First-principles data

monoclinic C6H6ONBr (P21) / r²SCAN+rVV10 / volume: 10.3 Å³ per atom; vs lab value: volume 11.13 Å³/atom (293 K, diffraction)
orthorhombic C12H18AgN5O3S (Pmn21) / r²SCAN+rVV10 / volume: 8.9 Å³ per atom
hexagonal ErRhIn (P-62m) / DFT (r2SCAN) / volume: 20.6 Å³ per atom; vs lab value: volume 20.59 Å³/atom (diffraction)
tetragonal CsRbAg2Br4 (P4/mmm) / r²SCAN+rVV10 / volume: 33.3 Å³ per atom
orthorhombic LaPdPt (Imma) / DFT (r2SCAN) / volume: 19.9 Å³ per atom
monoclinic Sr2HfVO6 (C2/m) / r²SCAN+U / volume: 12.6 Å³ per atom
tetragonal Mg4GaSn (P4/mmm) / DFT (r2SCAN) / volume: 24.1 Å³ per atom
triclinic Ba3YTi2O8 (P-1) / r²SCAN+U / volume: 15.4 Å³ per atom